compound, symmetry, case, observed, theory, remark, result
RbMoPO5Cl (100) surface, P4/nmm, 9.7 Å thick film, -, r2SCAN, -, computed band gap 1.22 eV
CuInSi2O6, R3, "B replacing Si (site 1 of 2), substituted fraction x = 1/8", -, r2SCAN, -, substitution energy 2.78 eV
C15 NbCo2, -, "Bi replacing Co, substituted fraction x = 1/16", -, r2SCAN, -, lattice constant a 6.783 Å; mean distance from the doped site to its 6 nearest neighbours 2.528 Å; change in volume per atom 4.963 %
Al4NP3, R3m, -, -, LDA, doubtful: it includes the strain energy of another functional's geometry, formation energy -0.63 eV per atom
LaTaN2O, Pbcm, -, -, TM, -, mean electron effective mass 0.74 electron masses
Sr2CrN3 (001) surface, P-1, 6.0 Å thick film, -, HSE06, -, electron affinity 1.43 eV
beta-plutonium(III) oxide (0001) surface, -, 11.7 Å thick film, -, PBEsol, -, largest spin moment on one atom 4.223 μB
AgSnSiSe4, C2, -, -, PBEsol, -, lattice constant a 8.658 Å; lattice constant b 10.38 Å; lattice constant c 6.129 Å; density 4.856 g/cm³; mean distance to the nearest neighbour 2.395 Å; mean distance from Si to its 4 nearest neighbours 2.285 Å
Pt3Au, P4/mmm, -, -, r2SCAN+rVV10, -, density of states within about 0.4 eV of the Fermi level 1.180 states/eV per atom
Cs2MgCl4, I4/mmm, -, Cs2MgCl4 (Pnma): volume 34.72 Å³/atom (diffraction), LDA, -, volume 29.0 Å³ per atom
CeRh2Ge2, I4/mmm, -, ordered moment 2.15 μB (for Ce), LDA+SOC, doubtful, largest spin moment on one atom 0.240 μB
CmAs (001) surface, Fm-3m, 5.8 Å thick film, -, HISS, -, density of states within about 0.2 eV of the Fermi level 0.059 states/eV per atom; spin polarisation near the Fermi level 84.71 %; largest spin moment on one atom 6.834 μB
In7GaSe8, R3m, -, -, r2SCAN+D3(BJ), -, computed band gap 0.85 eV
K2B2S7, P-1, "Sr replacing K, substituted fraction x = 1/8", -, r2SCAN+D4, -, net spin moment of the cell 1 μB; largest spin moment on one atom 0.247 μB
B2 nickel monoaluminide, -, -, -, HISS, -, density of states within about 0.4 eV of the Fermi level 0.295 states/eV per atom
Sr2Zn4Ga3Ge, C222, "neutral Ge-on-Ga antisite (4-fold site), 30-atom supercell, elemental reference states", -, r2SCAN, -, formation energy 0.10 eV
beta-silver gallate (010) surface, -, 10.6 Å thick film, -, EV93, -, electron affinity 4.52 eV
antiperovskite tetramanganese nitride, -, -, "ordered moment 3.8 μB (for Mn, 1a site)", optPBE-vdW, -, density of states within about 0.4 eV of the Fermi level 1.312 states/eV per atom; spin polarisation near the Fermi level 16.16 %; largest spin moment on one atom 3.596 μB
InAlAsSb, Pmn21, "(110) surface, 11.2 Å film", -, HSE06, -, mean distance to the nearest neighbour 2.536 Å; distance between the film's outermost nuclei 9.479 Å; shortest distance between two atoms 2.428 Å
ordered Cd0.8Hg0.2Te, Cm, -, -, Stillinger-Weber (force field), -, shear modulus (Hill average) 18.74 GPa; Young's modulus (Hill average) 49.02 GPa; Poisson's ratio (Hill average) 0.308; longitudinal speed of sound in a polycrystal 3.273 km/s; transverse speed of sound in a polycrystal 1.724 km/s; elastic Debye temperature 177.3 K
ZnAl3 (110) surface, P4/mmm, 8.0 Å thick film, -, HISS, -, density of states within about 0.2 eV of the Fermi level 0.350 states/eV per atom
WRhPt, Imm2, "(010) surface, 9.7 Å film", -, HSE06, -, work function 4.82 eV
Ti2InS, R3m, "O replacing S, substituted fraction x = 1/7", -, PBEsol, -, density of states within about 0.4 eV of the Fermi level 0.677 states/eV per atom
CoNi3Cu2 (0001) surface, P-3m1, 6.1 Å thick film, -, HSE12s, doubtful, work function 4.47 eV